Computed values

compound	space group	system	experiment	method	V/N [Å^3/atom]
GeSSe	P2	-	-	LDA	22.5
BiPOS2	P4/nmm	-	-	SevenNet-0+D3(BJ) (machine-learned potential)	18.8
CuRu4	Immm	-	-	PBEsol	13.1
L10 PdNi	-	-	-	PBEsol	12.6
CO2	Pbcn	under 6 GPa pressure	CO2 (Pa-3) at ambient pressure: volume 14.82 Å³/atom (150 K, diffraction)	r2SCAN+D3(BJ)-ATM	10.9
Sn5Ga2Ti4Ge	Cm	-	-	PBEsol	18.6
1T'-MoTe2	-	-	MoTe2 (P63/mmc): volume 24.96 Å³/atom (diffraction)	rev-vdW-DF2	25.7
InNa3Cl6	R3	under 2 GPa pressure	-	PET-OMat-S (machine-learned potential)	24.2